{"compound": "Si₃GeSn₂", "space_group": "Imm2", "method": "PET-OMAD-S (machine-learned potential)", "formation enthalpy [eV per atom]": 0.11}
{"compound": "HgZn4Se4Te", "space_group": "Imm2", "system": "(100) surface, 4.2 Å film", "method": "AM05", "computed band gap [eV]": 2.04}
{"compound": "GeSi₂O₆", "space_group": "C2", "method": "PBE", "unit-cell parameter a [Å]": 8.803, "lattice constant b [Å]": 4.999, "c [Å]": 5.572, "conventional unit cell angle β [degrees]": 90.66}
{"compound": "(100) LiCoAs surface", "space_group": "P4/nmm", "system": "9.4 Å slab", "method": "r2SCAN+rVV10", "work function φ [eV]": 4.31}
{"compound": "indium monosulfide (InS)", "space_group": "P-6m2", "system": "ultrathin sheet, 1 ML", "method": "PBE0@PBE", "VBM depth below vacuum [eV]": 7.29}
{"compound": "In₆Se₅S", "space_group": "Cm", "system": "ultrathin sheet, 1 ML", "method": "RPBE", "remark": "doubtful", "electron affinity [eV]": 4.25}
{"compound": "molybdenum diphosphide (MoP₂)", "space_group": "C2/m", "method": "WC", "computed band gap [eV]": 0.00, "experimental value": "MoP2 (orthorhombic Cmc21): band gap = 0 eV (metallic, no gap)"}
{"compound": "lead selenide (PbSe)", "system": "(001) slab, around 9 Å in thickness", "method": "PBE", "computed lowest direct band-gap energy E_dir [eV]": 0.827}
{"compound": "Zn₅SSe₂Te₂", "space_group": "Cm", "method": "PBE", "effective mass of electrons [m_e]": 0.09}
{"compound": "Bi₆Te₆Se₂S", "system": "ultrathin sheet", "method": "PET-OMAD-S (machine-learned potential)", "formation enthalpy [eV per atom]": -0.28}
{"compound": "delta-WN", "space_group": "P-6m2", "method": "PBE", "unit-cell parameter a [Å]": 2.871, "c [Å]": 2.907, "density [g/cm³]": 15.83, "average distance from each atom to its closest neighbor [Å]": 2.205, "closest atom–atom distance [Å]": 2.205, "experimental value": "a = 2.893, c = 2.826 Å (simple hexagonal, 298 K), density = 15940 kg/m³ (hexagonal)"}
{"compound": "WMoSeTe3", "space_group": "P3m1", "method": "rev-vdW-DF2", "unit-cell parameter a [Å]": 3.474, "c [Å]": 13.86}
{"compound": "Pb₃S₂Se", "space_group": "P-1", "system": "neutral sulfur-site vacancy (site 1 of 3), 36-atom host supercell", "method": "r2SCAN", "avg. 1NN radial relaxation around the defect (+ outward, − inward) [Å]": -0.060, "max. displacement of host atoms [Å]": 0.119}
{"compound": "Cd₄S₂TeSe", "space_group": "Pm", "method": "Stillinger-Weber (force field)", "ΔE_mix vs. P3m1 Cd₂SSe and P3m1 Cd₂STe [meV/atom]": 2.795}
{"compound": "(110) rock-salt cadmium telluride surface", "system": "8.6 Å slab", "method": "PBE", "work function φ [eV]": 4.83, "experimental value": "CdTe (F-43m): work function = 5.7 eV"}
{"compound": "(001) monoclinic wolframite scandium niobate surface", "system": "7.6 Å slab", "method": "PBEsol", "VBM depth below vacuum [eV]": 6.53}